DFT results

Experimentally, H4CoO2Cl2 (C2/m) has a saturation moment per atom of 0.3333 μB (in a saturating field, 4 K, magnetization). With PBEsol, we obtain for H4CoO2Cl2 (C2/m) a net spin moment of 0.33 Bohr magnetons per atom.
Calculations on tetragonal FeNbO6Pb2 (P4/mmm, tetragonal) with PBEsol yield a net spin moment of 0.33 Bohr magnetons per atom.
With PBE, we obtain for hexagonal Co2Mg (P63/mmc, hexagonal) (AFM stacking of FM (11-20) layers) a net spin moment of 0.00 Bohr magnetons per atom.
With r²SCAN, we obtain for tetragonal Ge2Mn2O7Zn (P-421m, tetragonal) a net spin moment of 0.00 Bohr magnetons per atom.
With r²SCAN, we obtain for orthorhombic F7Tl2VZn (Ima2, orthorhombic) a net spin moment of 0.18 Bohr magnetons per atom.
Calculations on rhombohedral Cr2OSe (R-3m, rhombohedral) with PBEsol (remark: not the ground state) yield a net spin moment of 1.87 Bohr magnetons per atom.
With RPBE, we obtain for orthorhombic VSe (vanadium(II) selenide) (Cmcm, orthorhombic) (+1.5% shear, axes [010] and [001]) a net spin moment of 0.00 Bohr magnetons per atom.
Experiment gives unstrained FePt3 (disordered, Fm-3m) a saturation moment per atom of 1 μB (disordered by plastic deformation, 24.9 at.% Fe). Calculations on cubic FePt3 (Pm-3m, cubic) (cell parameters taken from Ni3Fe) with PBEsol yield a net spin moment of 0.83 Bohr magnetons per atom.
As measured, Fe0.5Pd0.5 (alloy, Fm-3m) has a saturation moment per atom of 1.586 μB. Calculations on hexagonal FePd (P-6m2, hexagonal) with SCAN yield a net spin moment of 1.62 Bohr magnetons per atom.
With WC, we obtain for tetragonal FeMnNi6 (P4/mmm, tetragonal) ((001) in-plane biaxial strain of +1.6%) a net spin moment of 1.23 Bohr magnetons per atom.
Calculations on tetragonal FeMnNi3Pt3 (P-4m2, tetragonal) ((001) in-plane biaxial strain of +3%) with PBE yield a net spin moment of 1.26 Bohr magnetons per atom.
With PBEsol, we obtain for cubic CoMoW2 (Fm-3m, cubic) (uniaxially strained by +1.6% along [111], zero transverse strain) a net spin moment of 0.37 Bohr magnetons per atom.
Calculations on trigonal SSeV (P3m1, trigonal) ((0001) in-plane biaxial strain of +1.6%) with r²SCAN+rVV10 yield a net spin moment of 0.33 Bohr magnetons per atom.
With PBEsol, we obtain for orthorhombic ordered Sn0.5Ge2.5V2 (Imm2, orthorhombic) (cell parameters taken from SnSi4Ge5) (remark: doubtful) a net spin moment of 0.05 Bohr magnetons per atom.
With WC, we obtain for monoclinic B2CoFe (P21/m, monoclinic) a net spin moment of 0.00 Bohr magnetons per atom.
Calculations on tetragonal AgBiCo2O4 (P4/nmm, tetragonal) with PBE+U yield a net spin moment of 0.00 Bohr magnetons per atom.
Calculations on monoclinic La3O10Re2 (C2/m, monoclinic) ((001) in-plane biaxial strain of -2.25%) with LAK yield a net spin moment of 0.07 Bohr magnetons per atom.
Calculations on LiCr3O8 (Pnnm) (+2% uniaxial strain along [001], other dimensions held) with r²SCAN (remark: not the ground state) yield a net spin moment of 0.25 Bohr magnetons per atom.
With LAK, we obtain for rhombohedral FeO3Sb (R3c, rhombohedral) (AFM stacking of FM (0001) layers) a net spin moment of 0.00 Bohr magnetons per atom.
In the lab, FeCo (Pm-3m) shows a saturation moment per atom of 2.4 μB (nearly complete atomic order). Calculations on B2 FeCo (Pm-3m) with PW91 yield a net spin moment of 2.25 Bohr magnetons per atom.
With PBEsol, we obtain for cubic FeIn4MnO8 (F-43m, cubic) ((001) in-plane biaxial strain of +1%) (remark: not the ground state) a net spin moment of 0.65 Bohr magnetons per atom.
With PBE, we obtain for tetragonal Ba2O6RuSn (P4/mmm, tetragonal) (remark: doubtful) a net spin moment of 0.16 Bohr magnetons per atom.
Calculations on tetragonal MoN2V (P4/mmm, tetragonal) with AM05 (remark: doubtful) yield a net spin moment of 0.00 Bohr magnetons per atom.
Calculations on trigonal Al2Co (P-3m1, trigonal) (at 4 GPa) with r²SCAN yield a net spin moment of 0.26 Bohr magnetons per atom.